r²SCAN+rVV10 predicts that ScIn2N3 (space group #164) (biaxial ε∥ = -1.5%, (0001) plane) has a volume of 11.9 Å³ per atom.
PET-OMAD-S (machine-learned potential) gives GeSn (space group #51) a volume of 28.6 Å³ per atom.
BEEF-vdW gives MgZnSiS4 (space group #74) a volume of 18.8 Å³ per atom.
r²SCAN+D3(BJ) predicts that potassium monosilicide (KSi) (space group #156) has a volume of 33.4 Å³ per atom. In experiments on KSi (P-43n), the volume is 31.40 Å³/atom (293 K, diffraction).
PET-OMat-S (machine-learned potential) gives Ge3P4 (space group Fd-3m) a volume of 19.8 Å³ per atom.
HSE06+D3(BJ) gives PtTe (space group #166) (under uniaxial strain of +2.4% in the [1-100] direction) a volume of 21.3 Å³ per atom. When unstrained PtTe (R-3m) is measured, the volume is 22.65 Å³/atom (diffraction).
PET-OMat-S (machine-learned potential) predicts that AgAuSn8 (space group C222) (-1% biaxial strain in the (100) plane) has a volume of 26.3 Å³ per atom.
BEEF-vdW predicts that BaGa2Se4 (space group Cccm) has a volume of 30.7 Å³ per atom.
GGA-PBEsol predicts that NbBiO5 (space group #85) has a volume of 13.8 Å³ per atom.
LDA predicts that Rb2LaBiS4 (space group P2/m) has a volume of 28.1 Å³ per atom.
GGA-PBEsol predicts that HfTi3Mo2Pt2 (space group #107) (biaxial ε∥ = +1.2%, (110) plane) has a volume of 16.1 Å³ per atom.
PET-OMat-S (machine-learned potential) predicts that WRhPtNi (space group #119) has a volume of 14.0 Å³ per atom.
SCAN gives Mg4AuSn (space group I422) a volume of 21.5 Å³ per atom.
GGA-PBEsol gives dizinc stannate (Zn2SnO4) (space group #55) a volume of 11.5 Å³ per atom.
HSE06+D3(BJ) gives HfZr2S6 (space group #12) a volume of 21.3 Å³ per atom.
r²SCAN+D3(BJ)-ATM gives B4P3Sb (space group #38) a volume of 13.1 Å³ per atom.